First-principles data

| Compound | Symmetry | Case | Theory | Remark | Result | measured |
|---|---|---|---|---|---|---|
| Zr2Re7N14 | C2221 | - | r²SCAN | - | energy of formation -0.49 eV per atom | - |
| AcSn3 | Pm-3m | - | r²SCAN | - | volume 29.7 Å³ per atom | - |
| CsMo20Sb8P16 | P-6m2, No. 187 | - | r2SCAN+rVV10 | - | energy of formation -0.51 eV per atom | - |
| GdSn3V7WO28 | P1, No. 1 | - | r²SCAN | - | volume 17.7 Å³ per atom | - |
| BaZr(BO3)2 | R-3, No. 148 | - | HSE06 | - | volume 13.2 Å³ per atom | BaZr(BO3)2 (R3c): volume = 13.07 Å³/atom (diffraction) |
| KLi8CuCo5Si5O20 | Pc, No. 7 | - | r2SCAN+U | - | density 3.44 g/cm³; energy above competing phases 28 meV/atom | - |
| LuSnF7 | P21/c | - | DD-RSH-CAM with spin-orbit coupling | - | calculated excess of the least direct gap over the band gap by DD-RSH-CAM 0.00 eV | - |
| Ni2HfGa | Fm-3m, No. 225 | elements: metals | r²SCAN | - | energy of the cheapest swap of two unlike atoms 1.66 eV | - |
| WFePt2 | Pmmn, No. 59 | - | r²SCAN | - | calculated band gap 0.00 eV | - |
| CsAgPt3Se4 | P6/mmm | - | r2SCAN+rVV10 | - | density 8.06 g/cm³; energy above competing phases 137 meV/atom; cohesive energy 4.13 eV/atom | - |
| Hg2Mo3I7Br | P-1, No. 2 | - | HSE06 | - | calculated least direct gap 2.28 eV | - |
| Ba7CuNb16O48 | Pm, No. 6 | - | r2SCANh | - | volume 13.5 Å³ per atom | - |
| Bi2Ti5Sn17O48 | C2/m, No. 12 | - | r2SCANh | - | calculated band gap with spin-orbit coupling 1.69 eV; density 6.70 g/cm³; energy above competing phases 46 meV/atom | - |
| DyY2In3O9 | P6_3cm, No. 185 | - | HSE06 | 4f levels left out | calculated least direct gap 3.88 eV | - |
| ordered Al2Ge4.5Si0.5O13 | P-1, No. 2 | - | r2SCAN+rVV10 | - | calculated band gap 3.89 eV | - |
| Y6MoH6O6 | R-3, No. 148 | - | r2SCAN+rVV10 | - | mean electron mass 1.03 electron masses | - |